First-principles data

Task: estimate the r²SCAN+U result for MgNiGa<sub>4</sub>O<sub>8</sub> (space group R3m).
Answer: hole mass (in the ab plane) 6.4 m_e and hole mass (along c) 40 m_e

Task: estimate the r2SCAN result for LaAlO<sub>3</sub> (space group P2<sub>1</sub>/c).
Answer: computed least direct gap 4.93 eV
In experiments on LaAlO3 (R-3c), the band gap is 5.6 eV (single crystal, optical measurement).

Task: estimate the r2SCAN result for CaHf(AsO<sub>4</sub>)<sub>2</sub> (space group C2/m).
Answer: quadrupole coupling size (Hf) 1555 MHz, highest NQR line (Hf) 329 MHz, field gradient Vzz (As) -8.46 ×10²¹ V/m², field gradient's asymmetry (As) 0.03, quadrupole coupling size (As) 63.6 MHz and highest NQR line (As) 31.8 MHz

Task: estimate the r²SCAN+rVV10 result for antifluorite Rb2S (space group Fm-3m).
Answer: shear modulus 7.5 GPa, Young's modulus 19.9 GPa, Poisson ratio 0.32, density 2.95 g/cm³, hydrostatic bulk modulus 18.7 GPa and universal anisotropy index 0.06
In experiments on Rb2S (Fm-3m), the density is 2.912 g/cm³ (given as specific gravity).

Task: estimate the r2SCAN result for K2SrHgF8 (space group P2/m).
Answer: energy above hull 71 meV/atom, cohesive energy 3.41 eV/atom, density 4.34 g/cm³ and formation energy with spin-orbit coupling -2.498 eV/atom

Task: estimate the r2SCAN result for Pb<sub>3</sub>(IO<sub>3</sub>)<sub>2</sub>Cl<sub>4</sub> (space group C2/c).
Answer: formation energy -0.9 eV/atom

Task: estimate the r2SCAN result for BaSr2Ag9 (space group R-3m).
Answer: interband ε2 (3 eV) 2.7 and interband ε2 (5 eV) 4.2

Q: What does r2SCAN give for Sc<sub>2</sub>MgAu<sub>4</sub>Sn (space group R-3m)?
A: The states at the Fermi level per eV per atom of its element (Sc 3d) is 0.99, the states at the Fermi level per eV per atom of its element (Au 5d) is 0.075, the states at the Fermi level per eV per atom of its element (Sn 5s) is 0.020 and the states at the Fermi level per eV per atom of its element (Sn 5p) is 0.28.